DFT results

We ran SevenNet-l3i5+D3(BJ) (machine-learned potential) on BeSe (P-3m1) and found that its atomic volume is 18 Å³/atom.
When monoclinic Cd4SnGeO8 (C2/m, No. 12) (+1.5% (010) biaxial strain) is calculated with DFT-r2SCAN, the atomic volume is 13 Å³/atom.
We ran MACE-MPA-0 (machine-learned potential) on tetragonal strontium magnesium hydride (SrMg2H6) (P4/mmm, No. 123) (at a pressure of 8 GPa) and found that its atomic volume is 11 Å³/atom.
We ran LAK on ScTi2B6 (P6/mmm) and found that its atomic volume is 9 Å³/atom.
When tetragonal barium gold germanide (BaAuGe3) (I4mm, No. 107) is calculated with DFT-r2SCAN, the atomic volume is 23 Å³/atom.
When famatinite-type Cu3AsSe4 is calculated with HISS, the atomic volume is 21 Å³/atom.
When LiAgO2 (Pmna) is calculated with MACE-MPA-0 (machine-learned potential), the atomic volume is 12 Å³/atom.
We ran DFT-r2SCAN on monoclinic In3AlPAs3 (Cm, No. 8) and found that its atomic volume is 26 Å³/atom.
When cubic SrAg intermetallic (Pm-3m, No. 221) is calculated with TM, the atomic volume is 29 Å³/atom. In experiments on SrAg (Pnma), the volume is 31.59 Å³/atom (diffraction).
We ran PET-OMat-S (machine-learned potential) on Zr2S (P63/mmc) and found that its atomic volume is 20 Å³/atom.
We ran SevenNet-l3i5 (machine-learned potential) on chalcopyrite MgSnP2 and found that its atomic volume is 26 Å³/atom.
When rhombohedral zinc tin fluoride (ZnSnF6) (R-3, No. 148) is calculated with PET-MAD-S 1.6 (machine-learned potential), the atomic volume is 11 Å³/atom.
When orthorhombic strontium iron oxide (Sr3Fe2O5) (Immm, No. 71) is calculated with DFT-HSE06, the atomic volume is 15 Å³/atom.
When YSi2 (P6/mmm) (+3.6% uniaxial strain along [1-100]) is calculated with HISS, the atomic volume is 19 Å³/atom. Experiment gives unstrained YSi2 (P6/mmm) a volume of 17.71 Å³/atom (diffraction).
We ran DFT-r2SCAN on Pt2AgAu5 (I4/mmm) and found that its atomic volume is 17 Å³/atom.
We ran DFT-HSE06 on monoclinic Mg4Pd6SbAs (C2/m, No. 12) and found that its atomic volume is 16 Å³/atom.